{"formula": "Rh3Te8 (rhodium telluride)", "sg": "R-3, rhombohedral", "case": "uniaxial strain ∥ [1-100]: -2.25%, transverse dimensions constant", "xc": "PBEsol", "density of states within about 0.4 eV of the Fermi level [states/eV per atom]": 0.336, "uniaxial stress, positive in tension [GPa]": -3.255}
{"formula": "Mn-Cu-Au-In compound Mn2CuAuIn8", "sg": "P422, tetragonal", "case": "[110] axis strained uniaxially by -2%", "xc": "PBE", "density of states within about 0.4 eV of the Fermi level [states/eV per atom]": 0.523, "spin polarisation near the Fermi level [%]": 1.38, "largest spin moment on one atom [μB]": 3.332, "energy relative to the unstrained cell [meV/atom]": 1.896, "uniaxial stress, positive in tension [GPa]": -1.417}
{"formula": "ordered Ta0.25Nb1.75CN", "sg": "C2, monoclinic", "xc": "r2SCAN+rVV10", "density of states within about 0.4 eV of the Fermi level [states/eV per atom]": 0.516}
{"formula": "NbSeTe", "sg": "P3m1, trigonal", "case": "(0001) biaxial strain, ε = -1.2%", "xc": "LDA", "density of states within about 0.4 eV of the Fermi level [states/eV per atom]": 0.763}
{"formula": "B2 HgMn", "case": "[001] axis strained uniaxially by +1%", "xc": "PBE", "density of states within about 0.4 eV of the Fermi level [states/eV per atom]": 0.596, "largest spin moment on one atom [μB]": 3.671, "experiment": "unstrained HgMn (Pm-3m): ordered moment 3.7 μB (powder, for Mn, neutron diffraction)"}
{"formula": "TaVO4", "sg": "Cmmm", "case": "no spin", "xc": "TPSS", "remark": "doubtful", "density of states within about 0.4 eV of the Fermi level [states/eV per atom]": 0.880}
{"formula": "spinel CoNi2S4", "sg": "Fd-3m", "case": "-1.2% biaxial strain in the (001) plane", "xc": "r2SCAN", "density of states within about 0.4 eV of the Fermi level [states/eV per atom]": 0.468, "energy relative to the unstrained cell [meV/atom]": 3.526, "mean in-plane stress, positive in tension [GPa]": -3.300}
{"formula": "Pt8In2Se (platinum indium selenide)", "sg": "P4/mmm, tetragonal", "xc": "AM05", "density of states within about 0.4 eV of the Fermi level [states/eV per atom]": 0.430}
{"formula": "Ta6Cr7", "sg": "R-3m", "xc": "LDA", "density of states within about 0.4 eV of the Fermi level [states/eV per atom]": 0.912}
{"formula": "Ru3NiSi8 (ruthenium nickel silicide)", "sg": "Cmmm, orthorhombic", "xc": "r2SCAN", "density of states within about 0.4 eV of the Fermi level [states/eV per atom]": 0.418}
{"formula": "HfTaTiVSi8", "sg": "Cm, monoclinic", "xc": "PBE", "density of states within about 0.4 eV of the Fermi level [states/eV per atom]": 0.451}
{"formula": "CuMnV2Se7 (copper manganese vanadium selenide)", "sg": "C2, monoclinic", "xc": "PBEsol", "density of states within about 0.4 eV of the Fermi level [states/eV per atom]": 0.576, "spin polarisation near the Fermi level [%]": 14.58, "largest spin moment on one atom [μB]": 3.328}
{"formula": "rhenium selenide sulfide", "sg": "P-3m1, trigonal", "xc": "rev-vdW-DF2", "density of states within about 0.4 eV of the Fermi level [states/eV per atom]": 0.914}
{"formula": "W3MnCo4P4 (tungsten manganese cobalt phosphide)", "sg": "Pm, monoclinic", "xc": "RPBE", "density of states within about 0.4 eV of the Fermi level [states/eV per atom]": 0.703, "spin polarisation near the Fermi level [%]": -1.29, "largest spin moment on one atom [μB]": 2.781}
{"formula": "NbW3S7Se", "sg": "Pm, monoclinic", "case": "[010] axis strained uniaxially by -0.75%", "xc": "GFN1-xTB (tight binding)", "density of states within about 0.4 eV of the Fermi level [states/eV per atom]": 0.325, "energy relative to the unstrained cell [meV/atom]": 0.440, "uniaxial stress, positive in tension [GPa]": -1.268}
{"formula": "Ta5W2C7 (tantalum tungsten carbide)", "sg": "R-3m, rhombohedral", "case": "[1-100] axis strained uniaxially by -1%", "xc": "r2SCAN", "density of states within about 0.4 eV of the Fermi level [states/eV per atom]": 0.343, "energy relative to the unstrained cell [meV/atom]": 1.598, "uniaxial stress, positive in tension [GPa]": -4.816}
{"formula": "Pt-Au-Zn compound Pt6Au5Zn", "sg": "P-6m2, hexagonal", "case": "(10-10) biaxial strain, ε = +0.8%", "xc": "PBEsol", "density of states within about 0.4 eV of the Fermi level [states/eV per atom]": 0.534, "energy relative to the unstrained cell [meV/atom]": 1.989, "mean in-plane stress, positive in tension [GPa]": 2.515}
{"formula": "L10 PdFe", "case": "ferromagnetic", "xc": "revPBE", "density of states within about 0.4 eV of the Fermi level [states/eV per atom]": 0.686, "spin polarisation near the Fermi level [%]": -58.40, "largest spin moment on one atom [μB]": 3.029, "experiment": "PdFe (P4/mmm): ordered moment 3.01 μB (for Fe, extrapolated from room temperature to 0 K, by neutron diffraction)"}
{"formula": "WMoO4", "sg": "P-421m", "xc": "r2SCAN", "density of states within about 0.4 eV of the Fermi level [states/eV per atom]": 0.239}
{"formula": "ScBa2Cu3O7 (scandium barium copper oxide)", "sg": "Pmmm, orthorhombic", "xc": "rev-vdW-DF2", "remark": "doubtful", "density of states within about 0.4 eV of the Fermi level [states/eV per atom]": 0.246}
{"formula": "W-Nb-Al compound WNbAl10", "sg": "P312, trigonal", "case": "[0001] axis strained uniaxially by -3%", "xc": "r2SCAN", "remark": "doubtful", "density of states within about 0.4 eV of the Fermi level [states/eV per atom]": 0.273}
{"formula": "In2Ga3AuSb6 (indium gallium gold antimonide)", "sg": "P3m1, trigonal", "xc": "PBE+D3(BJ)", "density of states within about 0.4 eV of the Fermi level [states/eV per atom]": 0.272}
{"formula": "Fe3TlTe3 (iron thallium telluride)", "sg": "P63/m, hexagonal", "case": "[0001] axis strained uniaxially by +0.8%", "xc": "LDA", "density of states within about 0.4 eV of the Fermi level [states/eV per atom]": 0.713, "spin polarisation near the Fermi level [%]": 38.05, "largest spin moment on one atom [μB]": 2.017}
{"formula": "NbW2O8 (niobium tungsten oxide)", "sg": "Cmmm, orthorhombic", "xc": "PBE", "density of states within about 0.4 eV of the Fermi level [states/eV per atom]": 0.148}
{"formula": "La-Pb compound La5Pb3", "sg": "P63/mcm, hexagonal", "xc": "AM05", "density of states within about 0.4 eV of the Fermi level [states/eV per atom]": 1.041}
{"formula": "Hf2Zr3VN6 (hafnium zirconium vanadium nitride)", "sg": "P3m1, trigonal", "xc": "PBE", "density of states within about 0.4 eV of the Fermi level [states/eV per atom]": 0.388}
{"formula": "Nb3VO8 (niobium vanadium oxide)", "sg": "Cmmm, orthorhombic", "xc": "PBEsol", "density of states within about 0.4 eV of the Fermi level [states/eV per atom]": 0.471, "spin polarisation near the Fermi level [%]": 28.49, "largest spin moment on one atom [μB]": 1.838}
{"formula": "ScInBN3", "sg": "P-3m1, trigonal", "xc": "PBE", "remark": "doubtful", "density of states within about 0.4 eV of the Fermi level [states/eV per atom]": 0.197}
{"formula": "Li2FeNi3O8 (lithium iron nickel oxide)", "sg": "R-3m, rhombohedral", "case": "(0001) biaxial strain, ε = +1.5%", "xc": "LDA", "density of states within about 0.4 eV of the Fermi level [states/eV per atom]": 0.484, "spin polarisation near the Fermi level [%]": -52.90, "largest spin moment on one atom [μB]": 1.163, "energy relative to the unstrained cell [meV/atom]": 3.218, "mean in-plane stress, positive in tension [GPa]": 4.129}
{"formula": "Ga3Ni3P4Cl4", "sg": "Imm2, orthorhombic", "xc": "PBE", "density of states within about 0.4 eV of the Fermi level [states/eV per atom]": 0.319}
{"formula": "Ti3Mo3Al2C4 (titanium molybdenum aluminum carbide)", "sg": "P3m1, trigonal", "case": "(10-10) biaxial strain, ε = +1%", "xc": "PBE", "density of states within about 0.4 eV of the Fermi level [states/eV per atom]": 0.449, "energy relative to the unstrained cell [meV/atom]": 2.910, "mean in-plane stress, positive in tension [GPa]": 3.790}
{"formula": "GeC", "sg": "Pm", "case": "+2% uniaxial strain along [100], other dimensions held", "xc": "PBE", "density of states within about 0.4 eV of the Fermi level [states/eV per atom]": 0.246, "energy relative to the unstrained cell [meV/atom]": 2.960, "uniaxial stress, positive in tension [GPa]": 3.856}